According to PBEsol, LiCuB2C2 in Imm2 (+1.6% uniaxial strain along [001]) has a volume per atom of 8 Å3/atom.

At the PET-OMat-S (machine-learned potential) level, MnFe$_{2}$Ni$_{3}$ in Pmma (ε_[001] = +0.75%, uniaxial) shows a volume per atom of 11 Å3/atom.

According to r2SCAN+SOC, ThTc$_{2}$Si$_{2}$ in I4/mmm ((001) biaxial strain, ε = +0.8%) has a volume per atom of 18 Å3/atom.

According to MACE-MPA-0 (machine-learned potential), CdCoAl4 in Pmma has a volume per atom of 16 Å3/atom.

At the PBEsol level, PbGe$_{2}$Si$_{3}$N$_{8}$ in Pm shows a volume per atom of 12 Å3/atom.

At the PBEsol level, tetragonal beta-bismuth trioxide shows a volume per atom of 17 Å3/atom. In experiments on it, the volume is 16.91 Å³/atom (diffraction).

According to PET-OMat-S (machine-learned potential), TaNbC$_{2}$ in P-6m2 has a volume per atom of 13 Å3/atom.

At the PBEsol+D3 level, Ga$_{4}$SeS$_{3}$ in P3m1 shows a volume per atom of 22 Å3/atom.

At the r2SCAN level, V3S4 in P63/m (+0.8% uniaxial strain along [11-20]) shows a volume per atom of 17 Å3/atom. Experimentally, unstrained V3S4 (P63/m) has a volume of 16.89 Å³/atom (100 K, diffraction).

At the PET-OMAD-S (machine-learned potential) level, HfLiGa in P-6m2 shows a volume per atom of 16 Å3/atom.

At the LDA level, MgSnO$_{2}$ in P4mm shows a volume per atom of 17 Å3/atom.

According to PBEsol, GaAl$_{2}$Bi$_{3}$ in P3m1 has a volume per atom of 32 Å3/atom.

According to GFN1-xTB (tight binding), HfTi$_{4}$N$_{5}$ in Immm (under 8 GPa) has a volume per atom of 9 Å3/atom.

At the PBE level, Hf$_{5}$CN$_{4}$ in I4/mmm (ε_[110] = -4.5%, uniaxial) shows a volume per atom of 11 Å3/atom.

At the r2SCAN level, gold in Im-3m shows a volume per atom of 18 Å3/atom. When Au (Fm-3m) is measured, the volume is 16.88 Å³/atom (293 K, diffraction).

At the PBE level, Sn$_{2}$Ge$_{3}$Si$_{3}$ in R3m shows a volume per atom of 25 Å3/atom.

According to PBE, SnSiO$_{4}$ in Cmmm ((010) biaxial strain, ε = +2.4%) has a volume per atom of 11 Å3/atom.

According to PET-MAD-S 1.6 (machine-learned potential), rhombohedral GeSe in R3m (-1% biaxial strain in the (0001) plane) (remark: doubtful: it relaxed to a cell whose proportions differ from the given one's by over 8%) has a volume per atom of 24 Å3/atom. In the lab, unstrained GeSe (Pnma) shows a volume of 22.91 Å³/atom (diffraction).

According to revPBE, rhombohedral aluminium carbide ((0001) biaxial strain, ε = +4.5%) has a volume per atom of 13 Å3/atom. When unstrained Al4C3 (R-3m) is measured, the volume is 11.42 Å³/atom (diffraction).

At the PBEsol level, InGaN$_{2}$ in P3m1 shows a volume per atom of 13 Å3/atom.

At the SevenNet-l3i5 (machine-learned potential) level, ScInGa$_{2}$O$_{6}$ in P-3m1 shows a volume per atom of 12 Å3/atom.

According to PBE, NaLiC$_{2}$ in C2 has a volume per atom of 16 Å3/atom.

At the r2SCAN level, Ta$_{2}$Nb$_{4}$CN$_{2}$ in C2 shows a volume per atom of 14 Å3/atom.

According to Tersoff (force field), silicon dioxide in Pccn ((100) biaxial strain, ε = -0.8%) has a volume per atom of 15 Å3/atom. In experiments on unstrained SiO2 (P3221), the volume is 12.57 Å³/atom (diffraction).